Computed values

Crystal	Space group	Theory	Total magnetic moment per atom [μ_B/atom]	lab value
CaCoOS	Cmc21	DFT-r2SCAN	0.0	-
D019 Fe3Ge	P63/mmc	DFT-PBEsol	1.5	net moment 1.64 μB/atom (give or take 0.09, at 5 K, by vibrating-sample magnetometry, on a polycrystal)